Simulation summary

## GaAlSe2, Bi substituting for Se (next to 3 Ga) in a sheet, 5.56% Bi
r²SCAN results
vertical distance between the top and bottom atoms: 5.359 Å
⟨d⟩ from the doped site to its 3 NNs: 2.757 Å
relative change in area per atom: 0.326 %

## Zr8Ga4BC3 (space group R-3m)
r²SCAN results
calculated energy band gap: 0.00 eV

## PdSn5 intermetallic (space group Fmmm, no. 69), gold on the palladium site, sublattice concentration 1/4
r²SCAN results
density of states N(E) averaged over approximately EF ± 0.4 eV: 0.430 states/eV per atom

## LaRuSn3 intermetallic (space group I4mm, no. 107), (100) surface plane, film thickness 9.5 Å
GGA-PBEsol results
calculated energy band gap: 0.00 eV
observed: bulk LaRuSn3 (Pr3Rh4Sn13 type, Pm-3n): band gap = 0 eV (a metal, no gap)

## Bi2STeCl2 (space group P3m1)
r2SCAN0 results
calculated largest energy gap near the Fermi level: 2.328 eV
calculated E_LUMO − E_HOMO: 2.328 eV

## Fe2P2O7 (space group C2/m)
mBEEF results
maximum spin magnetic moment on a single atom: 3.705 μ_B

## Ruddlesden-Popper Ba2ZrO4 (space group I4/mmm), (100) surface, 10.4 Å film
PET-OMAD-S (machine-learned potential) results
specific surface energy: 0.93 J m⁻²

## scheelite-type ScVO4, copper on the vanadium site, sublattice concentration 1/10
r2SCAN+D3(BJ)-ATM results
net magnetic moment of the simulation cell (spin only): 4 μ_B
maximum spin magnetic moment on a single atom: 1.036 μ_B

## titanium molybdenum silicide (Ti3Mo2Si3) (space group Amm2, no. 38), neutral titanium monovacancy (8-fold site), periodic cell with 32 atoms
r²SCAN results
avg. 1NN radial relaxation around the defect (+ outward, − inward): -0.101 Å
largest atomic shift in the host crystal: 0.239 Å

## barium lanthanum ruthenium germanide (BaLaRu2Ge2) (space group P4mm, no. 99), neutral germanium monovacancy (site 2 of 2), periodic cell with 24 atoms
r²SCAN results
avg. 1NN radial relaxation around the defect (+ outward, − inward): 0.082 Å
largest atomic shift in the host crystal: 0.192 Å

## calcium cobalt molybdenum oxide (Ca2CoMoO6) (space group I4/m, no. 87)
DFT-LDA results
remark: doubtful: it includes the strain energy of another functional's geometry
formation energy: -2.55 eV/atom

## body-centered cubic V
WC results
volume per atom: 13.1 Å³ per atom
observed: volume = 13.89 Å³/atom (diffraction)

## iridium oxide (IrO2) (space group P4_2/mnm, no. 136), (101) surface plane, film thickness 5.2 Å
DFT-LDA results
density of states N(E) averaged over approximately EF ± 0.2 eV: 0.727 states/eV per atom

## AlB2-type TaB2 (space group P6/mmm), Al substituting for Ta, 12.5% Al
HSE results
density of states N(E) averaged over approximately EF ± 0.4 eV: 0.260 states/eV per atom

## hafnium niobium tungsten carbide (HfNb3WC5) (space group R3m, no. 160), titanium on the tungsten site, sublattice concentration 1/4
r²SCAN results
lattice parameter a: 3.174 Å
cell length c: 38.79 Å
⟨d⟩ from the doped site to its 6 NNs: 2.194 Å
relative change in volume per atom: -0.043 %

## Ti2Pt intermetallic, film with its surfaces parallel to the (100) planes, around 8 Å in thickness
GGA-PBEsol results
lattice parameter a: 3.132 Å
cell parameter along the b axis: 9.487 Å
⟨dNN⟩: 2.647 Å
vertical distance between the top and bottom atoms: 6.165 Å

## NbMo3 (space group Fm-3m)
r2SCAN-L results
remark: doubtful: it includes the strain energy of another functional's geometry
formation energy: -0.09 eV/atom

## AlGa3Te10 (space group P1)
PET-OMAD-S+D3(BJ) (machine-learned potential) results
bulk elastic modulus: 33 GPa

## Ca2CuFeO3Se (space group P4/nmm), (100) surface, 3.8 Å film
GGA-PBEsol results
⟨dNN⟩: 2.090 Å
separation of the film's two opposite outermost atomic planes: 4.149 Å
minimum atomic pair distance r_min: 1.860 Å

## zirconium telluride (ZrTe2) (space group R-3m, no. 166), nanosheet, 1L nanosheet
rVV10 results
remark: doubtful
work function: 4.96 eV

## NbCoCuIn intermetallic (space group F-43m, no. 216), (110) surface plane, film thickness 10.8 Å
vdW-DF-cx results
remark: doubtful: it includes the strain energy of another functional's geometry
specific surface energy: 2.08 J m⁻²

## In3Al2P3Sb2 (space group Cm, no. 8), nitrogen on the phosphorus site (site 3 of 3), sublattice concentration 1/9
r²SCAN results
lattice parameter a: 13.80 Å
cell parameter along the b axis: 4.191 Å
cell length c: 10.20 Å
⟨d⟩ from the doped site to its 4 NNs: 2.128 Å
relative change in volume per atom: -3.661 %

## VB2F8 (space group C2/m, no. 12), neutral fluorine monovacancy (site 1 of 3), periodic cell with 33 atoms
r2SCAN+rVV10 results
calculated largest energy gap near the Fermi level: 2.088 eV
calculated E_LUMO − E_HOMO: 2.088 eV

## Y2Sc4InN7 (space group R-3m), Hf substituting for Sc (site 2 of 2), 1 in 12
r²SCAN results
remark: doubtful
cell length c: 55.91 Å